Simulation summary

formula, symmetry, method, lowest optical phonon at Γ (negative if imaginary) by r2SCAN [cm⁻¹], highest phonon at Γ without the LO shift by r2SCAN [cm⁻¹], lowest phonon among the waves that double the cell (negative if imaginary) by r2SCAN [cm⁻¹], "most imaginary phonon (negative, or 0 if there is none) by r2SCAN [cm⁻¹]", top of the phonon spectrum by r2SCAN [cm⁻¹], mean phonon frequency by r2SCAN [cm⁻¹], experimental value
YBe2, "Fd-3m, No. 227", "r2SCAN, harmonic", 144, 461, 95, 0, 461, 271, -
AlHfF7, "P21/c, No. 14", "r2SCAN, harmonic", 77, 750, 58, 0, 751, 340, -
Nd2Te3O12, "P-3m1, No. 164", "r2SCAN, harmonic", 95, 834, 43, 0, 843, 381, -
BaAg2GeS4, "I222, No. 23", "r2SCAN+rVV10, harmonic", 42, 391, 33, 0, 410, 173, -
TiO2, "P-1, No. 2", "r2SCAN, harmonic", 38, 838, 20, 0, 838, 392, "TiO2 (rutile, P42/mnm): highest zone-centre phonon 826 cm⁻¹ (Raman)"
CrHf2N4, P63/mmc, "r2SCAN, harmonic", 49, 697, 30, 0, 706, 358, -
CsZr4N5, "R-3m, No. 166", "r2SCAN+rVV10, harmonic", 51, 586, 27, 0, 623, 321, -
Nb2SnB3, "Cmmm, No. 65", "r2SCAN, harmonic", 55, 814, 20, 0, 815, 390, -